Computed values

Task: estimate the PBE result for La2Ni12P7 [P-3, No. 147].
Answer: volume 13.0 Å³/atom

Task: estimate the PET-MAD-S 1.6 (machine-learned potential) result for Mg3F2Br4 [I4/mmm, No. 139] (under biaxial strain of -1.2% in the (001) plane).
Answer: energy relative to the unstrained cell 1.490 meV/atom and mean in-plane stress, positive in tension -0.852 GPa

Task: estimate the PBE result for Ga3SbBi2 [P3m1] (on the lattice of In3SbBi2).
Answer: density of states within about 0.2 eV of the Fermi level 0.164 states/eV per atom

Q: What does rev-vdW-DF2 give for CoZrH3 [Cmcm, No. 63] (spin-unpolarized)?
A: The lattice constant a is 3.522 Å, the lattice constant b is 10.36 Å, the lattice constant c is 4.266 Å, the density is 6.537 g/cm³ and the mean distance to the nearest neighbour is 1.741 Å.
In experiments on CoZrH3 (Cmcm), a = 3.527, b = 10.463, c = 4.343 Å (powder, 298 K, diffraction, on the paper's own axes) and the density is 6.5 g/cm³.